| compound | symmetry | system | functional | volume [Å³/atom] | experiment |
|---|---|---|---|---|---|
| Br1 Hg1 Li1 S1 | P3m1 | - | LDA | 24.4 | - |
| Li1 Na2 Sb1 | Fm3̄m | - | PET-OMat-S+D3(BJ) (machine-learned potential) | 23.0 | - |
| Ba2 La1 Nb1 O6 | I4/m | -0.8% uniaxial strain along [100] | GGA-PBEsol | 15.8 | unstrained Ba2 La1 Nb1 O6 (C2/m): volume 16.10 Å³/atom (diffraction) |
| Nb2 S4 Se4 Ti1 Zr1 | C2/m | - | optB88-vdW | 22.0 | - |
| Nb1 O4 Ti1 | I4̄m2 | +1% uniaxial strain along [001] | GGA-PBEsol | 12.2 | - |
| Ni1 Pt2 Zr1 | P4/mmm | - | AM05 | 14.9 | - |
| Be1 Te2 Zn1 | P4̄m2 | -1.6% uniaxial strain along [110] | r²SCAN | 25.4 | - |
| Li1 Rh1 Sb1 Sc1 | F4̄3m | - | mBEEF | 16.2 | - |
| Au1 Bi1 Ca2 | Fm3̄m | - | LDA | 25.2 | - |
| Cu1 Ga1 Mg2 S4 | I4̄ | - | r²SCAN | 20.6 | - |
| Cs4RbCuO2S | P4/mmm | - | MACE-MPA-0 (machine-learned potential) | 35.4 | - |
| Cd1 S4 Se1 Zn4 | R3m | - | GGA-PBEsol | 20.8 | - |
| hcp Fe | P63/mmc | - | LDA | 9.6 | Fe (Im-3m): volume 11.76 Å³/atom (298 K, diffraction) |
| Ca4 Cd1 Se6 Sr1 | C2/m | -2.4% biaxial strain in the (010) plane | GGA-PBEsol | 24.8 | - |
| theta-Al₂Cu | I4/mcm | - | GGA-PBEsol | 14.5 | volume 14.96 Å³/atom (diffraction) |
| RuNi2Cu | P-6m2 | -1.5% uniaxial strain along [1-100] | GGA-PBEsol | 11.5 | - |
| B1 Ba1 F1 O3 Zn1 | P6̄ | +1% biaxial strain in the (11-20) plane | r²SCAN | 13.8 | unstrained B1 Ba1 F1 O3 Zn1 (P-6): volume 13.59 Å³/atom (diffraction) |
| SrThBr6 | R-3 | -2% biaxial strain in the (0001) plane | GGA-PBEsol | 35.8 | - |
| chalcopyrite CuAlSe2 | I-42d | - | LC-ωPBE | 21.1 | volume 21.54 Å³/atom (diffraction) |
| HfTaZn | Ima2 | - | LDA | 16.9 | - |
| ordered AlP₀.₅Sb₀.₅ | R3m | - | r²SCAN | 24.8 | - |
| alpha-O | C2/m | at 3 GPa | r2SCAN+D3(BJ) | 13.4 | - |
| ordered Cd₀.₅Hg₀.₅Se | I4̄2d | - | GGA-PBEsol | 28.5 | - |
| thallium tantalum selenide | I4̄3m | - | GGA-PBEsol | 29.7 | - |
| MgHgSeTe | Cm | - | r²SCAN | 31.2 | - |
| Al1 Cu2 Ga1 Se4 | I4̄ | - | HSE | 22.0 | - |
| Li1 Mg1 O4 V1 | Cmcm | - | vdW-DF2 | 11.3 | volume 10.80 Å³/atom (293 K, diffraction) |
| Al6As5Sb | C222 | - | PET-OMAD-S+D3(BJ) (machine-learned potential) | 23.2 | - |
| Ga1 Rh2 Zr1 | Immm | - | GGA-PBEsol | 15.2 | - |
| I6 Mg1 Rb1 Sb1 | P312 | at 2 GPa | GGA-PBEsol | 38.8 | - |
| Ba3SnO | Imma | - | WC | 31.5 | Ba3SnO (Pm-3m): volume 32.34 Å³/atom (diffraction) |
| CaInAlCl6 | P312 | - | GGA-PBEsol | 28.4 | - |